Computed values

When Vac_Sr⁰ in BaSrSi in F4̄3m, no. 216 (24-atom cell, from the pure elements) is calculated with r²SCAN, the formation energy E_f is 2.1 eV.
We ran HSE06 on the (101) surface of Ta₄Mo in I4/mmm, no. 139 (9.5 Å film) and found that its work function is 3.6 eV.
We ran r²SCAN on HfTiCoIn in P4mm, no. 99 and found that its N(E) within ~0.2 eV of EF is 0.803 states/eV per atom, its avg. Fermi velocity vF is 2.629 10⁵ m/s, its near-EF spin polarization is 5.27 % and its highest spin moment of any atom is 1.253 Bohr magnetons.
When As_Sb (site 3 of 7) in In₂Ga₅Sb₇ in Cm, no. 8 (1 in 21) is calculated with r²SCAN+SOC (remark: doubtful: it includes the strain energy of another functional's geometry), the ΔE_sub is -0.4 eV.
We ran r²SCAN on the (001) surface of Rb2CrCl4 in I4/mmm (7.9 Å film) and found that its average nearest-neighbor distance is 2.718 Å, its distance between the top and bottom atomic planes of the slab is 4.867 Å and its shortest interatomic distance is 2.433 Å.
When Hf_Sn⁰ in HfSn₂SiO₈ in Immm, no. 71 (24-atom cell, from the pure elements) is calculated with r²SCAN (remark: doubtful), the formation energy E_f is -5.8 eV.
When Zr₂Ti₂CuAg in P4mm, no. 99 is calculated with PET-OMat-S (machine-learned potential), the bulk modulus is 101 GPa.
When the (100) surface of Rb₂VCl₄Br₂ in I4/mmm, no. 139 (10.6 Å film) is calculated with r²SCAN, the average nearest-neighbor distance is 2.603 Å, the distance between the top and bottom atomic planes of the slab is 10.45 Å and the shortest interatomic distance is 2.268 Å.
We ran PBEsol on Sc2LiAgSe4 in Ima2 and found that its V/N is 21 Å^3/atom.
We ran r²SCAN50 on Bi₄S₃Te₃ in Cm, no. 8 and found that its calculated E_gap is 2.2 eV. In the lab, Bi2Te1.5S1.5 (alloy, R-3m) shows a band gap of 0.2 eV (ARPES at 10-80 K).
We ran r²SCAN on a (001) film of Ta3Mo (about 11 Å thick ({332} on the underlying cubic axes), with Nb for the outermost Ta) and found that its work function is 3.9 eV.
When Vac_O⁰ (site 1 of 4) in AlSeO₄F in P1̄, no. 2 (28-atom cell, from the pure elements) is calculated with HSE06 (remark: doubtful: it includes the strain energy of another functional's geometry), the formation energy E_f is 1.0 eV.
We ran HISS on a thin film exposing the (112̄0) face of KCuTe (about 11 Å thick (on the ordered crystal's own axes)) and found that its calculated E_gap is 2.5 eV.
We ran HSE06 on Vac_P⁰ in RbNaCuP in P2₁/m, no. 11 (32-atom cell) and found that its calculated max. energy gap near EF is 0.868 eV, its calculated energy gap between occupied and unoccupied states is 0.189 eV and its cell spin magnetic moment is 1 Bohr magnetons.
When As_Se (next to 4 Cd) in BeCd₄Se₅ in I4̄, no. 82 (1 in 15) is calculated with r²SCAN+D3(BJ)-ATM, the cell spin magnetic moment is 0.999 Bohr magnetons and the highest spin moment of any atom is 0.309 Bohr magnetons.
We ran PET-OMat-S (machine-learned potential) on Ag₁₀Zn₂AsP in I4/mmm, no. 139 and found that its V/N is 18 Å^3/atom.